When LaAgO2 (R-3m) is calculated with r²SCAN, the electronic contribution to the dielectric constant from r2SCAN is 4.48.

We ran r²SCAN on La2O6C4 (C2/m) and found that its electronic contribution to the dielectric constant from r2SCAN is 3.75.

We ran r²SCAN on GaSe (P-6m2) and found that its electronic contribution to the dielectric constant from r2SCAN is 6.79. When it is measured, the electronic permittivity is 7.45 (in the basal plane, infrared channel spectra).

When ReNb3Cs2O12 (R3) is calculated with r²SCAN, the electronic contribution to the dielectric constant from r2SCAN is 4.81.

We ran r²SCAN on SnZnLa2O6 (R-3) and found that its electronic contribution to the dielectric constant from r2SCAN is 4.57.

When In3Mg2Li2P5 (I-4m2) is calculated with r²SCAN, the electronic contribution to the dielectric constant from r2SCAN is 8.23.

We ran r²SCAN on RhCa2H7 (R-3m) and found that its electronic contribution to the dielectric constant from r2SCAN is 3.12.

We ran r²SCAN on Bi4O7 (P-1) and found that its electronic contribution to the dielectric constant from r2SCAN is 6.16.